r2SCAN+rVV10 shifted to the HSE06 gap gives Pb2Ti3O8 (C2/m) a RI at 589 nm (vibration direction 11° from a) of 2.39, a refractive index n along [010] at λ = 589 nm of 2.43 and a refractive index at 589 nm at 30° to the c axis of 2.47. r2SCAN meta-GGA gives Sc5MgAl4 (P4/mmm) an unscreened plasma frequency of 3.02 eV, a square root of the mean-square Fermi velocity of 3.77 ×10⁵ m/s, a bulk resistivity × electron mean free path of 21.7 ×10⁻¹⁶ Ω m², a lowest Drude plasma frequency of 2.29 eV, a largest principal plasma frequency of 3.32 eV and an electrical resistivity times electron mean free path (ρ·λ) for transport along the best axis of 17.4 ×10⁻¹⁶ Ω m². r2SCAN meta-GGA predicts that monoclinic BiCuGe2S6 (C2/c, monoclinic) has a density ρ of 4.40 g/cc. r2SCAN+U predicts that monoclinic CsFePuCl6 (C2, monoclinic) has a V/N of 35.0 Å³ per atom. r2SCAN meta-GGA gives monoclinic Sc5Ni2 (C2/c, monoclinic) an interband ε2 at 3 eV of 12 and an interband ε2 at 5 eV of 4.9. r2SCAN+rVV10 predicts that monoclinic SiCCl3F3 (C2/m, monoclinic) has an E above hull of 336 meV atom⁻¹, an energy of cohesion of 3.98 eV/atom and a density ρ of 2.10 g/cc. r2SCAN meta-GGA gives tetragonal NbV2Ga2 (P4/mbm, tetragonal) a σ_abs/V for a small spherical nanoparticle in water at λ = 400–700 nm of 12 μm²/μm³ and a σ_abs/V for a small spherical nanoparticle in water at λ = 700–1350 nm of 4.2 μm²/μm³. r2SCAN meta-GGA gives GeOSe (P-4) an energy separation ΔE to the next valence band of 0.00 eV. r2SCAN shifted to the HSE06 gap gives monoclinic Na2AcIO6 (P21/c, monoclinic) a refractive index at 589 nm at 52° to the c axis of 1.81, a RI at 589 nm (vibration direction 17° from a) of 1.82 and a refractive index n along [010] at λ = 589 nm of 1.83. r2SCAN meta-GGA gives monoclinic Li2HfSe3 (C2/m, monoclinic) an E above hull of 0.0 meV atom⁻¹, an energy of cohesion of 4.38 eV/atom, a density ρ of 5.79 g/cc and a formation enthalpy with spin-orbit coupling of -1.527 eV/atom. r2SCAN+U+rVV10 predicts that monoclinic Be2CoBr6 (C2/c, monoclinic) has a ΔEf of -0.95 eV/atom. r2SCAN meta-GGA predicts that weberite-type Y3TaO7 (C2221, orthorhombic) has an elastic modulus c11 of 181 GPa, an elastic modulus c12 of 76.5 GPa, an elastic modulus c13 of 109 GPa, an elastic modulus c22 of 296 GPa, an elastic modulus c23 of 110 GPa and an elastic modulus c33 of 320 GPa. r2SCAN meta-GGA predicts that tetragonal Sr2MgAg7 (P-4m2, tetragonal) has a ⟨q_Bader⟩(Sr) of 1.41 e, a ⟨q_Bader⟩(Mg) of 1.43 e and a ⟨q_Bader⟩(Ag) of -0.61 e. r2SCAN meta-GGA predicts that hexagonal PdVS2 (P-6m2, hexagonal) has a V/N of 15.9 Å³ per atom. r2SCAN meta-GGA predicts that TaMo (P21/m) has a ΔEf of -0.19 eV/atom. r2SCAN+rVV10 gives tetragonal Rb2YbCdAs2 (P-4m2, tetragonal) a Vzz at the Rb nucleus of -0.95 ×10²¹ V/m², an asymmetry parameter η of the Rb EFG tensor of 0.25, an absolute value of the nuclear quadrupole coupling constant of rubidium of 3.06 MHz, a maximum rubidium nuclear quadrupole resonance (NQR) frequency of 1.55 MHz, a Vzz at the Cd nucleus of 4.70 ×10²¹ V/m² and an asymmetry parameter η of the Cd EFG tensor of 0.00. r2SCAN meta-GGA predicts that orthorhombic LaNiGa2 (Cmmm, orthorhombic) has a ⟨q_Bader⟩(La) of 1.48 e, a ⟨q_Bader⟩(Ni) of -0.64 e and a ⟨q_Bader⟩(Ga) of -0.42 e. r2SCAN meta-GGA predicts that LaBi2TaO7 (Imma) has a linear pressure coefficient of Eg of 7.9 meV/GPa, a theoretical ∂Eg/∂(ln V) of -1.10 eV, a theoretical direct-gap volume deformation potential aV of -0.54 eV and a bulk modulus under hydrostatic loading of 138 GPa. r2SCAN meta-GGA gives FeCo3 (I4/mmm) an unscreened plasma frequency of 6.81 eV, a square root of the mean-square Fermi velocity of 5.78 ×10⁵ m/s, a bulk resistivity × electron mean free path of 7.74 ×10⁻¹⁶ Ω m², a lowest Drude plasma frequency of 6.65 eV, a largest principal plasma frequency of 6.89 eV and an electrical resistivity times electron mean free path (ρ·λ) for transport along the best axis of 7.32 ×10⁻¹⁶ Ω m². r2SCAN meta-GGA predicts that Ti4RhN2 (Cmcm) has a ⟨q_Bader⟩(Ti) of 1.45 e, a ⟨q_Bader⟩(Rh) of -2.06 e and a ⟨q_Bader⟩(N) of -1.88 e. r2SCAN meta-GGA gives orthorhombic ZrIr6Zn5 (Cmmm, orthorhombic) a real relative permittivity (n² − k²) at 633 nm of 2.8 and an ε″(633 nm) of 16. r2SCAN meta-GGA gives orthorhombic ZrMn2BC (Cmcm, orthorhombic) an absolute value of the nuclear quadrupole coupling constant of manganese of 26.8 MHz, a maximum manganese nuclear quadrupole resonance (NQR) frequency of 7.47 MHz, a Vzz at the B nucleus of 0.78 ×10²¹ V/m², an asymmetry parameter η of the B EFG tensor of 0.46, an absolute value of the nuclear quadrupole coupling constant of boron of 0.766 MHz and a maximum boron nuclear quadrupole resonance (NQR) frequency of 0.396 MHz. r2SCAN meta-GGA gives tetragonal Co4Ga (I4/m, tetragonal) a distance between nearest cobalt atoms of 2.45 Å and a nearest-neighbour Co–Ga distance of 2.52 Å. r2SCAN meta-GGA predicts that tetragonal Y2RhPt3Ge4 (P-4m2, tetragonal) has a worst-axis ρ0λ of 16.4 ×10⁻¹⁶ Ω m². r2SCAN meta-GGA gives tetragonal Ba2Rh3IrSn4 (P-4m2, tetragonal) a mean Ba Bader volume of 25.0 Å³, a mean Rh Bader volume of 23.4 Å³, a mean Ir Bader volume of 25.3 Å³ and a mean Sn Bader volume of 21.9 Å³. r2SCAN meta-GGA predicts that tetragonal Zr4TiZn3 (P4/mmm, tetragonal) has an elastic modulus c11 of 137 GPa, an elastic modulus c12 of 90.7 GPa, an elastic modulus c13 of 94.9 GPa, an elastic modulus c33 of 128 GPa, an elastic modulus c44 of 61.5 GPa and an elastic modulus c66 of 53.8 GPa. r2SCAN+U+rVV10 predicts that triclinic In2CrTiF8 (P-1, triclinic) has a magnetization M of 0.00 μ_B/atom. r2SCAN meta-GGA predicts that tetragonal Ti3NbZn2 (P4/mmm, tetragonal) has a real relative permittivity (n² − k²) at 633 nm of 3.3 and an ε″(633 nm) of 23. In the lab, C20H20S4Sn (I-4) shows a volume of 11.41 Å³/atom (100 K, diffraction). r2SCAN+rVV10 gives tetragonal C20H20S4Sn (I-4, tetragonal) a V/N of 11.0 Å³ per atom. When K3Ta3O6(BO3)2 (P-62m) is measured, the band gap is 4.2 eV (powder). r2SCAN meta-GGA predicts that K3Ta3O6(BO3)2 (P-62m) has a r²SCAN energy gap without spin-orbit interaction of 3.25 eV. r2SCAN meta-GGA gives rhombohedral Zr2V3Co (R-3m, rhombohedral) a ⟨q_Bader⟩(Zr) of 1.17 e, a ⟨q_Bader⟩(V) of -0.17 e and a ⟨q_Bader⟩(Co) of -1.81 e. r2SCAN shifted to the HSE06 gap gives tetragonal KAc2AlO5 (I4/mcm, tetragonal) a static index of refraction (electronic only) of 1.87, a high-frequency dielectric constant of 3.50, a n(589 nm) of 1.90, a long-wavelength refractive-index anisotropy of 0.052, a 589 nm birefringence of 0.057 and an Abbe value of 46.